At the hybrid DFT (HSE06) level, tetragonal Os2Sn3 in P-4c2, #116 shows a calculated bandgap energy of 0.6 eV.
At the hybrid DFT (HSE06) level, chalcopyrite CuGaS2 shows a calculated bandgap energy of 2.1 eV. Experimentally, it has a band gap of 2.53 eV.
At the hybrid DFT (HSE06) level, monoclinic MgBe2Se3 in Cc, #9 shows a calculated bandgap energy of 3.5 eV.
According to DFT (r2SCAN), Sc2Mg2Ni in I4/mmm has a calculated bandgap energy of 0.0 eV.
According to DFT (r2SCAN), tetragonal AgGaGeS4 in I-4, #82 (non-spin-polarized) has a calculated bandgap energy of 2.3 eV. In experiments on AgGaGeS4 (Fdd2), the band gap is 2.8 eV.
At the an optimally tuned hybrid level, orthorhombic MgSiN2 in Pna2_1, #33 shows a calculated bandgap energy of 6.4 eV. In the lab, MgSiN2 (Pna21) shows a band gap of 5.6 eV (wurtzite-type superstructure, orthorhombic, powder, X-ray absorption and emission spectroscopy).
According to GW (G0W0 from HSE06), monoclinic GaNb3O9 in C2/c, #15 has a calculated bandgap energy of 6.1 eV.
According to DFT (r2SCAN), Pd5In2Al in Pbam has a calculated bandgap energy of 0.0 eV.
At the hybrid DFT (HSE06) level, orthorhombic SrSbF5 in Pbcm, #57 shows a calculated bandgap energy of 6.2 eV.
At the DFT (r2SCAN) level, orthorhombic Zr4ZnGa3 in Pmm2, #25 shows a calculated bandgap energy of 0.0 eV.
At the hybrid DFT (HSE06) level, tetragonal Na3BeH5 in I4/mcm, #140 shows a calculated bandgap energy of 4.9 eV.
At the DFT (r2SCAN) level, orthorhombic NaGe3P3 in Pmc2_1, #26 shows a calculated bandgap energy of 1.4 eV. As measured, it has a band gap of 2.06 eV (powder, diffuse reflectance).